Simulation summary

PBEsol gives tetragonal Ba2LaO6V [No. 87] (remark: doubtful) a directional harmonic mean hole mass ⟨1/mh*⟩⁻¹ of 1.543 mₑ.
rev-vdW-DF2 gives trigonal C2NbSi [No. 164] a density of 5.113 g/cc, an average nearest-neighbor distance ⟨dNN⟩ of 2.020 Å, an a of 3.492 Å, a c lattice constant of 8.917 Å and an average Nb-site bond length (3 nearest neighbors) of 2.023 Å.
PBEsol predicts that monoclinic LaO7ScSi2 [No. 5] (constrained to the LaLuSi2O7 lattice) has an average nearest-neighbor distance ⟨dNN⟩ of 1.765 Å and an average Sc-site bond length (6 nearest neighbors) of 2.161 Å.
WC predicts that monoclinic Al2Ga2N5Sc [No. 8] has a calculated energy gap of 2.0 eV.
PBEsol predicts that rhombohedral BiMn2O6Sb [No. 146] (non-spin-polarized) has a volume per atom of 11 Å3/atom.
SevenNet-l3i5 (machine-learned potential) predicts that tetragonal Al4CuRu [No. 97] ([110] axis strained uniaxially by +0.5%) has a volume per atom of 16 Å3/atom.
PET-OMAD-S+D3(BJ) (machine-learned potential) predicts that rhombohedral AlIn4P2Sb3 [No. 160] has a bulk modulus B of 54 GPa.
Experimentally, AgInS2 (R-3m) has a volume of 19.76 Å³/atom (diffraction). PBEsol predicts that orthorhombic AgInS2 [No. 40] has a volume per atom of 24 Å3/atom.
PET-MAD-S 1.6 (machine-learned potential) gives Pb2GeSn [R3m] a bulk modulus B of 41 GPa.
PBEsol predicts that In4Ga2P3As3 [Cm] (-1.5% biaxial strain in the (001) plane, other dimensions held) has an effective mass of electrons of 0.03 mₑ.
LDA predicts that In2Ga3AuAs6 [P3m1] has a volume per atom of 24 Å3/atom.
r2SCAN gives In2O3 [P-3m1] an energy difference ΔE with respect to the Ia-3 phase of 169.5 meV atom⁻¹.